Simulation summary

When CdCs2SeS [Ima2, no. 46] is calculated with r2SCAN+D3(BJ)-ATM, the theoretical band gap is 2.7 eV.
We ran HSE06 hybrid DFT on CuGeP2 [I-42d, no. 122] (+1% biaxial strain in the (001) plane) and found that its theoretical band gap is 0.0 eV.
When Ga4N3As [P3m1, no. 156] (+1.5% biaxial strain in the (10-10) plane) is calculated with HSE06 hybrid DFT, the theoretical band gap is 0.0 eV.
We ran r2SCAN meta-GGA on Cu2SrGeSi [I4mm, no. 107] and found that its theoretical band gap is 0.0 eV.
We ran HSE06 hybrid DFT on NiPd2Sc3 [P4/mmm, no. 123] (-2% uniaxial strain along [110]) and found that its theoretical band gap is 0.0 eV.
We ran PBE0 on Y2GaAlN4 [I-4] and found that its theoretical band gap is 4.5 eV.
We ran r2SCAN+D3(BJ) on Al2CO [P-4m2, no. 115] and found that its theoretical band gap is 1.4 eV.
We ran r2SCAN+SOC on SnZnCu2SeTe3 [Cm, no. 8] and found that its theoretical band gap is 0.0 eV.
When CsMgCuSe2 [Cmme] is calculated with HLE16, the theoretical band gap is 3.6 eV.
When ceria (CeO2) [Fm-3m, no. 225] (+2% biaxial strain in the (001) plane) is calculated with EV93, the theoretical band gap is 1.8 eV. In the lab, unstrained CeO2 (Fm-3m) shows a band gap of 3.2 eV (bulk).
We ran HSE06 hybrid DFT on CrYF6 [R-3, no. 148] (-3% biaxial strain in the (0001) plane) and found that its theoretical band gap is 5.8 eV.
When HgSc2Se2Te2 [C2] is calculated with r2SCAN0, the theoretical band gap is 2.6 eV.
We ran DSH on ordered Ga0.6Al0.4As [I-4m2, no. 119] and found that its theoretical band gap is 2.0 eV. Experimentally, Ga0.6Al0.4As (alloy, F-43m) has a band gap of 1.92 eV (film, 296 K, band-edge photoluminescence peak energy, composition by AES).
We ran GFN1-xTB (tight binding) on Ge4C [R3m, no. 160] (+3% biaxial strain in the (0001) plane) and found that its theoretical band gap is 0.0 eV.
We ran rMS-RPBEl on HfPtPdCu [I-4m2] (+2.4% biaxial strain in the (001) plane) and found that its theoretical band gap is 0.0 eV.
We ran HSE06 hybrid DFT on ZnHg2MgCd2S6 [Cm, no. 8] and found that its theoretical band gap is 1.8 eV.
We ran HSE06 hybrid DFT on InTi5 [P2/m, no. 10] and found that its theoretical band gap is 0.0 eV.
When NaAg3ZrSe4 [P-43m] is calculated with HSE06 hybrid DFT, the theoretical band gap is 2.1 eV.
We ran HSE06+D3(BJ) on Mo2Ti2S5Te3 [P3m1, no. 156] (+0.75% uniaxial strain along [1-100]) and found that its theoretical band gap is 0.0 eV.
We ran HSE06 hybrid DFT on BaSi6N8O [Imm2, no. 44] (-1.2% biaxial strain in the (001) plane) and found that its theoretical band gap is 5.6 eV.
When ScLu3B8 [P6/mmm, no. 191] (+1% biaxial strain in the (11-20) plane) is calculated with OFR2, the theoretical band gap is 0.0 eV.
When AuTa5 [P2/m, no. 10] is calculated with HSEsol, the theoretical band gap is 0.0 eV.
We ran r2SCAN meta-GGA on PdLa2Mg2 [I4/mmm, no. 139] (+1.5% biaxial strain in the (001) plane) and found that its theoretical band gap is 0.0 eV.
We ran HISS on ordered Sn0.375Ge0.625 [P-4m2, no. 115] (remark: doubtful) and found that its theoretical band gap is 0.3 eV.
We ran M06-SX on CsSbTe2 [R-3m, no. 166] and found that its theoretical band gap is 1.3 eV.
We ran HSE06 hybrid DFT on SnZn2In [Fm-3m, no. 225] and found that its theoretical band gap is 0.0 eV.
When α-Sr is calculated with DFT (PBEsol), the theoretical band gap is 0.0 eV. In experiments on it, the band gap is 0 eV (a metal, no gap).
We ran HSE06 hybrid DFT on Hf2SrBaO6 [R3, no. 146] (at 10 GPa) and found that its theoretical band gap is 6.2 eV.
When AlGa4BN6 [R3, no. 146] (+1% uniaxial strain along [0001]) is calculated with HSE06 hybrid DFT, the theoretical band gap is 4.0 eV.
We ran HSE06 hybrid DFT on InSr5 [R32, no. 155] and found that its theoretical band gap is 0.0 eV.
When Pb3BaO4 [I4mm, no. 107] (-0.75% uniaxial strain along [100]) is calculated with HSE06 hybrid DFT, the theoretical band gap is 2.8 eV.
When GaBNAs [P-6m2, no. 187] (+1% biaxial strain in the (0001) plane, other dimensions held) is calculated with rMGGAC, the theoretical band gap is 0.5 eV.